Computed values

Ta4WSe2 (I4/mmm) by r2SCAN+D4 -> bulk modulus 85 GPa
Dy2O3 (dysprosium oxide) (R-3m) by r2SCAN -> bulk modulus 152 GPa; vs experimental value: Dy2O3 (Ia-3): bulk modulus 150.6 GPa (polycrystal, sonic resonance)
Ta4Mo3C8 (I4/mmm) by r2SCAN -> bulk modulus 303 GPa
Ta2Nb3Te4 (C2/m) by r2SCAN -> bulk modulus 55 GPa
PbO2 (lead oxide) (Pnma) by r2SCAN -> bulk modulus 111 GPa; vs experimental value: bulk modulus 225 GPa (PbCl2 type)
GaB4As5 (I-4) by r2SCAN+rVV10 -> bulk modulus 124 GPa
BaAu5 intermetallic (P6/mmm) by r2SCAN -> bulk modulus 92 GPa
Ba18Bi11O44(PO4) (P1) by r2SCAN -> bulk modulus 50 GPa
ordered Sr0.5Ca0.5UO4 (P2/m) by r2SCAN -> bulk modulus 150 GPa
Al3MoO6 (aluminum molybdenum oxide) (R-3) by r2SCAN+U -> bulk modulus 239 GPa
Mg4AlTi7O16 (magnesium aluminum titanium oxide) (P-1) by r2SCAN+U -> bulk modulus 167 GPa
Y2TeO6 (P321) by r2SCAN -> bulk modulus 131 GPa
KSr3N8 (potassium strontium nitride) (P4/mmm) by r2SCAN+rVV10 -> bulk modulus 63 GPa
Sm2DyAu3Sb4 (I-42d) by r2SCAN -> bulk modulus 86 GPa
Al7CrO12 (aluminum chromium oxide) (R-3) by r2SCAN -> bulk modulus 254 GPa
Ca2TiO4 (calcium titanium oxide) (P2_1/c) by r2SCAN -> bulk modulus 96 GPa
Na17CaMg18IrBi17 (P4mm) by r2SCAN+rVV10 -> bulk modulus 29 GPa
Sc3Ti4WTc4Ru4 (Fm-3m) by r2SCAN -> bulk modulus 205 GPa
CaCdHf2O6 (calcium cadmium hafnium oxide) (Pmc2_1) by r2SCAN -> bulk modulus 179 GPa
chalcopyrite BeCN2 by r2SCAN -> bulk modulus 332 GPa
ordered Na0.5Li0.5GdMgSiO4F2 (I4_1/acd) by r2SCAN -> bulk modulus 119 GPa
perovskite-type CdVO3 by r2SCAN -> bulk modulus 211 GPa
NaTi2W4Bi2 (I4/mmm) by r2SCAN -> bulk modulus 92 GPa
LiSr4SbS3 (P6_3/mmc) by r2SCAN+rVV10 -> bulk modulus 47 GPa